DFT results

ordered Zr0.5Ti0.5O2 [#109] by LDA (VWN) -> calculated direct band gap 2.452 eV [experiment: Zr0.5Ti0.5O2 (alloy, Pbcn): band gap 3.65 eV (diffuse reflectance at room temperature)]
Li2Ca2SbBi [P-6m2] by r2SCAN -> V/N 25.5 Å3/atom
rock-salt ZrN [Fm-3m], +2.4% uniaxial strain along [001], other dimensions held by PBEsol -> ρ_ab (phonon-limited, 300 K) 11.78 uOhm cm, c-axis resistivity due to electron-phonon scattering at 300 K 15.07 uOhm cm, λ_ep 0.744, electron mean free path λ (300 K) 5.433 nm [experiment: unstrained ZrN (Fm-3m): electron–phonon coupling constant 0.67; unstrained ZrN (NaCl type, Fm-3m): resistivity 13.6 μΩ cm (298 K); unstrained ZrN (cubic (A1), Fm-3m): resistivity 13.6 μΩ cm]
Al4AsS3 [#139], +3.6% uniaxial strain along [001] by r2SCAN+rVV10 -> V/N 17.5 Å3/atom
Cu5ZnSe [P4/mmm] by TM -> V/N 13.3 Å3/atom
TiNb5 [Cmmm], at 7.5 GPa by HSE03 -> calculated band gap 0.00 eV
molybdenum digermanide [#180] by r2SCAN -> V/N 15.0 Å3/atom [experiment: MoGe2 (Pnma): volume 15.65 Å³/atom (diffraction)]
Hf2GeN [P63/mmc], +1.2% biaxial strain in the (0001) plane by r2SCAN (remark: doubtful) -> strain energy E_s 2.614 meV/atom
B3 beryllium selenide, +2.4% biaxial strain in the (111) plane by PBEsol -> minimum optical phonon frequency ω_min at the Γ point (imaginary modes negative) 477.3 cm-1
Cu4Ni2Sn3Sb3 [#155], +1% biaxial strain in the (11-20) plane by r2SCAN -> c 15.26 angstrom, density 8.229 g cm⁻³, ⟨d_NN⟩ 2.572 angstrom, distance from tin to the closest atom in its first coordination shell 2.654 angstrom, longest center-to-vertex distance in the Sn coordination polyhedron 2.726 angstrom, perpendicular strain ε_⊥ along the (11-20) normal -0.969 %
MnFeAl2 [#123] by LDA (VWN) -> magnetic moment 0.58 μ_B/atom [experiment: MnFeAl2 (alloy, Pm-3m): saturation moment per atom 0.44 μB (2 K, SQUID)]
CuPd2 [I4/mmm], on the lattice of PtPd2 by BEEF-vdW -> density of states within about 0.2 eV of the Fermi energy 1.181 states/eV per atom, average band velocity magnitude at E_F 3.031 10⁵ m/s
ZnAl2SnSb4 [#121] by HSE06 -> formation enthalpy -0.20 eV atom⁻¹
InGa6N7 [#160] by PBEsol -> bulk modulus B_0 177 GPa
SrAg5 [F-43m] by WC -> calculated band gap 0.00 eV
SrMg2InGe [#107] by optB88-vdW -> density of states within about 0.2 eV of the Fermi energy 0.256 states/eV per atom